HSEsol gives Cu8Mg4Ge4Te15Se (Cm) a mean atomic volume of 27.3 A^3/atom.

r2SCAN meta-GGA gives MnFe7 (I4/mmm) a B0 of 157 GPa.

HSE06 hybrid DFT predicts that K2ZnS2 (Ibam) has a calculated E_gap of 3.82 eV. Experimentally, it has a band gap of 3.9 eV (powder, diffuse reflectance).

r²SCAN+rVV10 gives OsMo7Se16 (P1) (no spin) a ρ of 7.11 g/cm³ and a cohesive energy Ec of 4.54 eV per atom.

r2SCAN meta-GGA gives the (0001) facet of MgZr3C2 (P6_3/mmc) (remark: on the Zr side of (0001), nearest to Zr) an Ea(N2(g) dissociative adsorption, r2SCAN) of 0.01 eV.

r2SCAN meta-GGA predicts that SrPd4Au8 (I4/mmm) has a mean atomic volume of 18.4 A^3/atom.

the study of a defect (r²SCAN+rVV10, against HSE06's band edges) predicts that Pd_Ag in Ag2SnTe2S (Cmc2_1) has a formation energy of the defect with the Fermi level at mid-gap, under growth conditions that favour it of 1.27 eV.

the study of adsorption in BEEF-vdW (on RPBE's structures) gives the (010) facet of ScCuIn2 (Cmcm) (slab: large) a Bayesian error estimate σ for the adsorption energy of hydrogen (BEEF-vdW) of 0.17 eV, a Bayesian error estimate σ for the adsorption energy of sulfur (BEEF-vdW) of 0.19 eV and a Bayesian error estimate (BEEF-vdW) for the difference in hydrogen and sulfur adsorption energies of 0.20 eV.

r2SCAN meta-GGA gives Ni7SnP2 (I4/mmm) a magnetic moment of 0.03 μB/atom.

a search for hops corrected in HSE06 (with a learned potential, which alone relaxed some or all structures) predicts that Mg2GeSiN4 (Pmn2_1) (ion: Cu, by: interstitial, directions: 1) has a HSE06-calculated migration energy Em of Cu_i along the easiest route of 0.202 eV.

GW (G0W0@r²SCAN) predicts that Na2MgSiO4 (Pc) has a calculated E_gap of 7.40 eV.

r²SCAN+U gives iron(III) phosphate (Pbca) a magnetic moment of 0.00 μB/atom.